Calculated properties

RuLi3 in P63/mmc, No. 194 by MACE-MPA-0 (machine-learned potential) => mean atomic volume 14.3 Å³ per atom
HgCdMgTe3 in P3m1, No. 156 by DFT-PBEsol => mean atomic volume 34.1 Å³ per atom
MoWTaP3 in Cm, No. 8 by DFT-PBEsol => mean atomic volume 14.6 Å³ per atom
TaGeSe2 in P-6m2, No. 187 by DFT (LDA) => mean atomic volume 20.9 Å³ per atom
CdZnMgSe3 in P21, No. 4 by PET-OMat-S (machine-learned potential) => mean atomic volume 26.7 Å³ per atom
Ga2Al4N5As in Cm by SOGGA11 => mean atomic volume 12.3 Å³ per atom
CuMoZr2 in Fm-3m, No. 225 by DFT-PBEsol => mean atomic volume 17.4 Å³ per atom
PbMo3 in Pm-3n, No. 223 by DFT-r2SCAN => mean atomic volume 17.1 Å³ per atom
NbTaZr2Ge2 in Immm, No. 71 by SevenNet-l3i5 (machine-learned potential) => mean atomic volume 18.8 Å³ per atom
Al4In4NAs7 in R3m, No. 160, at 1 GPa by HISS => mean atomic volume 23.1 Å³ per atom
zinc-blende AlAs in F-43m, +0.5% biaxial strain in the (111) plane by MACE-MPA-0 (machine-learned potential) => mean atomic volume 23.5 Å³ per atom [measured: unstrained AlAs (F-43m): volume 22.67 Å³/atom (diffraction)]
CdZnAl4O8 in R3m by PET-MAD-S 1.6 (machine-learned potential) => mean atomic volume 10.1 Å³ per atom